At the PBEsol+D3(BJ) level, zinc-blende copper monobromide (remark: doubtful) shows a polycrystalline P-wave velocity of 3.779 km/s, a S-wave velocity of the polycrystalline material of 1.372 km/s and a Debye temperature from elastic constants of 168.2 K. In the lab, it shows a longitudinal speed of sound of 3.33 km/s (single crystal, low temperature, resonant Brillouin scattering) and a Debye temperature of 207 K (300 K).
According to PBE, perovskite barium metastannate (Pmmm initial structure) (remark: doubtful) has a polycrystalline P-wave velocity of 5.911 km/s, a S-wave velocity of the polycrystalline material of 3.588 km/s and a Debye temperature from elastic constants of 477.9 K. As measured, BaSnO3 (Pm-3m) has a longitudinal speed of sound of 6373 m/s (ceramic, 95% dense, ultrasonic pulse-echo), a transverse speed of sound of 3333 m/s, or 3.333 km/s (cubic perovskite) and a Debye temperature of 522 K (ceramic, from elastic constants, 95% dense, ultrasonic pulse-echo).
According to SevenNet-0 (machine-learned potential), ScCu (space group Pm-3m) (on the lattice of ScAg) has a polycrystalline P-wave velocity of 3.829 km/s, a S-wave velocity of the polycrystalline material of 1.897 km/s and a Debye temperature from elastic constants of 231.8 K.
At the MACE-MPA-0 (machine-learned potential) level, Sr$_2$TiSnO$_6$ (space group Fm$\bar{3}$m, No. 225) shows a polycrystalline P-wave velocity of 7.031 km/s, a S-wave velocity of the polycrystalline material of 4.063 km/s and a Debye temperature from elastic constants of 571.1 K.
At the PET-MAD-S 1.6 (machine-learned potential) level, Na$_2$AuSn (space group F$\bar{4}$3m, No. 216) shows a polycrystalline P-wave velocity of 3.136 km/s, a S-wave velocity of the polycrystalline material of 1.635 km/s and a Debye temperature from elastic constants of 197.1 K.
According to CHGNet 0.3.0 (machine-learned potential), Cs$_2$NaAlF$_6$ (space group Fm$\bar{3}$m, No. 225) has a polycrystalline P-wave velocity of 3.828 km/s, a S-wave velocity of the polycrystalline material of 1.818 km/s and a Debye temperature from elastic constants of 238.6 K.
At the SevenNet-0 (machine-learned potential) level, CaCl$_2$ (calcium dichloride) (space group Fm$\bar{3}$m, No. 225) shows a polycrystalline P-wave velocity of 4.644 km/s, a S-wave velocity of the polycrystalline material of 2.084 km/s and a Debye temperature from elastic constants of 237.2 K.
According to CHGNet 0.3.0 (machine-learned potential), cubic tantalum(III) nitride has a polycrystalline P-wave velocity of 4.547 km/s, a S-wave velocity of the polycrystalline material of 0.824 km/s and a Debye temperature from elastic constants of 126.7 K.
At the PBEsol level, Pt (space group Fm-3m) (remark: doubtful) shows a polycrystalline P-wave velocity of 4.211 km/s. Measurements on it find a longitudinal speed of sound of 3.96 km/s (polycrystal, 293 K).
According to PET-OMAD-S (machine-learned potential), LiAg$_7$ (space group Fm$\bar{3}$m, No. 225) has a polycrystalline P-wave velocity of 3.930 km/s, a S-wave velocity of the polycrystalline material of 1.940 km/s and a Debye temperature from elastic constants of 255.6 K.
At the SevenNet-l3i5 (machine-learned potential) level, KSnF$_3$ (potassium trifluorostannate(II)) (space group Pm$\bar{3}$m, No. 221) shows a polycrystalline P-wave velocity of 4.265 km/s, a S-wave velocity of the polycrystalline material of 2.096 km/s and a Debye temperature from elastic constants of 254.5 K.
According to r²SCAN, CsCl-type RuSi (space group Pm-3m) has a polycrystalline P-wave velocity of 7.119 km/s, a S-wave velocity of the polycrystalline material of 3.658 km/s and a Debye temperature from elastic constants of 527.2 K.
According to PET-OMAD-S (machine-learned potential), Zn$_3$GaN (space group Pm$\bar{3}$m, No. 221) has a polycrystalline P-wave velocity of 4.131 km/s, a S-wave velocity of the polycrystalline material of 1.317 km/s and a Debye temperature from elastic constants of 185.1 K.
At the PBE level, CdHg$_2$Se$_3$ (space group P3m1, No. 156) (remark: doubtful: the k-mesh, or the interpolation on it, may be too coarse) shows a polycrystalline P-wave velocity of 2.995 km/s, a S-wave velocity of the polycrystalline material of 1.395 km/s and a Debye temperature from elastic constants of 149.8 K.
According to PET-OMAD-S (machine-learned potential), SrSi2 (space group P4132) has a polycrystalline P-wave velocity of 5.335 km/s, a S-wave velocity of the polycrystalline material of 2.976 km/s and a Debye temperature from elastic constants of 348.0 K. When it is measured, the Debye temperature is 380 K (polycrystal, from elastic constants, quoted from Hashimoto et al.).
At the r²SCAN level, B1 cadmium monoxide shows a polycrystalline P-wave velocity of 5.208 km/s, a S-wave velocity of the polycrystalline material of 2.541 km/s and a Debye temperature from elastic constants of 359.7 K. In experiments on it, the Debye temperature is 415 K (cubic).